Simulation summary

Formula, Symmetry, Case, Functional, Remark, Result, measured
MoSSe, P-6m2, "-1.5% [11-20] uniaxial strain, lateral dimensions fixed", GFN1-xTB (tight binding), -, "energy relative to the unstrained cell 1.888 meV/atom; uniaxial stress, positive in tension -2.169 GPa", -
AsMn2PS6, -, "ultrathin sheet, ε_biax = +3% in plane", DFT-r2SCAN, doubtful, energy relative to the unstrained cell 15.32 meV/atom, -
InGaPAs, Cm, -, DFT-PBE, -, lattice constant a 13.69 Å; lattice constant b 4.126 Å; lattice constant c 7.181 Å; density 4.826 g/cm³; mean distance to the nearest neighbour 2.472 Å; β of the conventional cell 99.81 °, -
CoFeSi4, R-3m, -, PET-OMat-S (machine-learned potential), -, shear modulus (Hill average) 61.86 GPa; Young's modulus (Hill average) 160.3 GPa; elastic constant C11 223.5 GPa; elastic constant C12 89.52 GPa; elastic constant C13 77.46 GPa; elastic constant C33 241.1 GPa, -
CeRu2Si2, I4/mmm, -, DFT-PBE, -, volume 17.4 Å³ per atom, volume 17.15 Å³/atom (diffraction)
Al4Te2SeS, P3m1, -, PET-MAD-S 1.6+D3(BJ) (machine-learned potential), -, volume 27.0 Å³ per atom, -
Cu3In, Pm-3m, at the lattice parameters of Ag3In, DFT-PBEsol, -, mean distance to the nearest neighbour 2.927 Å; mean distance from the Cu site to its 12 nearest neighbours 2.927 Å, -
zinc-blende hafnium(IV) carbide, -, -, SevenNet-l3i5+D3(BJ) (machine-learned potential), -, volume 15.7 Å³ per atom, -
KNbS3, R3m, -, DFT-r2SCAN, -, volume 23.9 Å³ per atom, -
Ge6Mo5Pb, P3m1, -, DFT-r2SCAN, -, calculated band gap 0.00 eV, -
ordered Mg0.5Zn0.5S0.5Se0.5, P3m1, under 1.5 GPa, GLLB-SC, -, mean electron mass 0.22 electron masses, -
sulvanite Cu3NbS4, P-43m, -, LDA (VWN), -, mean electron mass 1.18 electron masses, -